{"formula": "orthorhombic CoFe2Ni3Pt2", "sg": "No. 47", "case": "-1.5% [100] uniaxial strain", "xc": "DFT-PBEsol", "cell parameter a [Å]": 3.548, "lattice constant b [Å]": 3.683, "unit-cell edge length c [Å]": 7.275, "mass per unit volume [g/cc]": 12.87, "mean nearest-neighbour distance [Å]": 2.538, "shortest Pt–neighbor distance in the first coordination shell [Å]": 2.539}
{"formula": "Heusler Co2MnGa", "sg": "Fm-3m", "measured": "formation enthalpy -120 kJ/mol (powder, 298 K, high-temperature direct synthesis calorimetry)", "xc": "r2SCAN-L", "heat of formation [eV per atom]": -0.3}
{"formula": "tetragonal Ga4ScTa2", "sg": "No. 139", "xc": "DFT-HSE06", "remark": "without LO-TO splitting", "highest phonon wavenumber at q = 0 (without LO–TO splitting) [cm^-1]": 277}
{"formula": "tetragonal Co2Ni5Sn", "sg": "No. 139", "xc": "HSE03", "density of states N(E) averaged over approximately EF ± 0.2 eV [states/eV per atom]": 0.408, "spin polarisation in the vicinity of the Fermi level [%]": -38.66, "largest single-site spin moment (m_max) [μ_B]": 2.257}
{"formula": "trirutile-type lithium hexafluorotitanate", "case": "+1.6% (100) biaxial strain", "xc": "DFT-r2SCAN", "hole conductivity effective mass (directional harmonic mean) [m0]": 3.723, "E_strain [meV atom⁻¹]": 1.219, "mean in-plane normal stress in the tension-positive convention [GPa]": 1.593}
{"formula": "rhombohedral Ni3Rh3Ti2", "sg": "No. 166", "xc": "DFT (LDA)", "density of states N(E) averaged over approximately EF ± 0.2 eV [states/eV per atom]": 0.889}
{"formula": "RbVBr3", "sg": "P63/mmc", "measured": "ordered moment 1.53 μB (for V, neutron diffraction)", "xc": "PBEsol0", "largest single-site spin moment (m_max) [μ_B]": 2.667}
{"formula": "monoclinic C5Si3TaZr", "sg": "No. 8", "xc": "DFT-r2SCAN", "mass per unit volume [g/cc]": 5.673, "mean nearest-neighbour distance [Å]": 1.933, "cell parameter a [Å]": 10.56, "lattice constant b [Å]": 3.221, "unit-cell edge length c [Å]": 8.196, "interaxial angle β in the conventional cell [deg]": 119.0}
{"formula": "hexagonal molybdenum diselenide", "sg": "No. 187", "case": "at 4 GPa", "measured": "MoSe2 (P63/mmc): electron mass 0.8 m_e (monolayer)", "xc": "DFT-PBEsol", "average electron effective mass [m0]": 0.50}
{"formula": "Pd2BiTe", "sg": "P-6m2", "case": "+2.4% uniaxial strain along [1-100]", "xc": "BLYP", "density of states N(E) averaged over approximately EF ± 0.2 eV [states/eV per atom]": 0.515, "Fermi velocity averaged over the Fermi surface [10⁵ m/s]": 5.745}
{"formula": "Pd5Si2", "sg": "C2/c", "case": "at 8 GPa", "xc": "DFT-r2SCAN", "density of states N(E) averaged over approximately EF ± 0.4 eV [states/eV per atom]": 0.298}
{"formula": "cubic antiperovskite Ca3GeO", "sg": "No. 221", "measured": "volume 21.14 Å³/atom (diffraction)", "xc": "DFT (LDA)", "volume [Å^3/atom]": 20}
{"formula": "tetragonal HfInNb2", "sg": "No. 123", "xc": "DFT-HSE06", "remark": "doubtful: it includes the strain energy of another functional's geometry", "heat of formation [eV per atom]": -0.1}
{"formula": "tetragonal CaPb2Te3", "sg": "No. 139", "xc": "SevenNet-l3i5 (machine-learned potential)", "remark": "without LO-TO splitting", "highest phonon wavenumber at q = 0 (without LO–TO splitting) [cm^-1]": 136}
{"formula": "cubic HfMgPd2", "sg": "No. 225", "xc": "SevenNet-0 (machine-learned potential)", "Voigt–Reuss–Hill shear modulus [GPa]": 14.59, "aggregate Young's modulus Y (VRH) [GPa]": 42.12, "elastic stiffness constant C11 [GPa]": 129.6, "elastic stiffness constant C12 [GPa]": 121.8, "elastic stiffness constant C44 [GPa]": 32.25, "VRH Poisson's ratio": 0.444}
{"formula": "tetragonal Al2As3NSb2", "sg": "No. 115", "xc": "DFT-HSE06", "remark": "doubtful: it includes the strain energy of another functional's geometry", "heat of formation [eV per atom]": 0.1}